According to PBEsol, CuTlI4 [I-4] has a ΔHf of -0.4 eV/atom.
At the PBEsol level, MgSiO3 post-perovskite [Cmcm] (+1.12% shear strain between [010] and [100]) shows an energy relative to the unstrained structure of 0.242 meV per atom and a shear stress of 0.847 GPa.
At the MACE-MPA-0+D3(BJ) (machine-learned potential) level, Sc3AsS2Se4 [Cm] (under uniaxial strain of +1.5% in the [010] direction) shows a mean atomic volume of 22 Å^3/atom.
According to SG4, AuScS2 [R-3m] (remark: without LO-TO splitting) has an ω_max(Γ) of 419 cm-1.
According to r2SCAN, KLiBe2Sb2 [P-3m1] has an electron effective mass m* of 0.38 m₀.
According to vdW-DF-C09, Ba2CaAl [P4mm] has a mean atomic volume of 38 Å^3/atom.
At the PBEsol level, Sr2Mg2SiGe [P4mm] (remark: without LO-TO splitting) shows an ω_max(Γ) of 289 cm-1.
According to r2SCAN, ZrAuIn [P6_3mc] has a mean atomic volume of 21 Å^3/atom.
According to PBEsol, cubic barium metastannate has a Voigt–Reuss–Hill shear modulus of 96.43 GPa, a Hill-averaged Young's modulus of 238.7 GPa, an elastic constant C11 of 284.9 GPa, an elastic constant C12 of 84.83 GPa, an elastic constant C44 of 94.11 GPa and a max. Γ phonon freq. (computed cell) of 743.4 cm-1. In experiments on it, the shear modulus is 99.9 GPa (cubic, ceramic) and the Young's modulus is 244 GPa (powder, ultrasonic pulse-echo).
At the r2SCAN level, InAl7N5AsP2 [Pm] (uniaxial strain ∥ [010]: +2%, transverse dimensions constant) (remark: without LO-TO splitting) shows an ω_max(Γ) of 715 cm-1.
According to MACE-MPA-0 (machine-learned potential), MgZn3S2Te2 [C2] has a compression modulus of 49 GPa.
At the TM level, YZn5 [P6/mmm] shows a mean density of states in a window of roughly ±0.2 eV centred on EF of 0.310 states/eV per atom.
According to HSE06, wurtzite MgS [P63mc] (started as wurtzite) has a calculated band-gap energy of 4.6 eV.
According to HSE03, NaAgF4 [I4/mcm] has a calculated band-gap energy of 3.2 eV.
At the MACE-MPA-0 (machine-learned potential) level, Al5Sb3As2 [Cm] shows a compression modulus of 60 GPa.
At the HSE06 level, TiRu2Ge [Fm-3m] shows a mean atomic volume of 14 Å^3/atom.
At the PBEsol level, Ta2Ru3VN6 [P-6m2] shows a mean atomic volume of 10 Å^3/atom.
According to r2SCAN, TaMoAu [Cmmm] has a D_calc of 15.64 g/cm3, a mean nearest-neighbor separation of 2.750 Å, a cell parameter a of 4.329 Å, a cell parameter along the b axis of 13.71 Å, a lattice constant c of 3.392 Å and an average nearest-neighbor distance around Ta (CN = 12) of 2.911 Å.
According to r2SCAN, K2InBiCl6 [R3] (+3.38% shear deformation between [11-20] and [0001]) has a lowest optical-branch frequency at the BZ center (negative for an imaginary mode) of 44.11 cm-1, a direction-averaged optical dielectric constant of 3.384 and a static refractive index n(0) averaged over directions of 1.839.
At the r2SCAN level, CaCd2ZnTe4 [R3m] (remark: without LO-TO splitting) shows an ω_max(Γ) of 225 cm-1.
At the PBEsol level, Hg3Zn3Se4Te2 [Cm] (at 2 GPa) shows a mean atomic volume of 26 Å^3/atom.
At the LDA level, Ti3Mo3Ge2Si [P-62m] (-1% uniaxial strain along [0001]) shows a mean density of states in a window of roughly ±0.2 eV centred on EF of 0.815 states/eV per atom.
According to PBEsol, SrHg [Pm-3m] has a D_calc of 7.937 g/cm3, a mean nearest-neighbor separation of 3.396 Å, a cell parameter a of 3.921 Å and a mean distance d_avg of the 8 nearest atoms from the Hg site of 3.396 Å. Experimentally, it has a = 3.946 Å (Guinier powder X-ray diffraction).
According to DD-RSH-CAM, NaBa4CuC2O10 [I-42m] (under 12 GPa) has a calculated minimum direct band gap of 5.993 eV.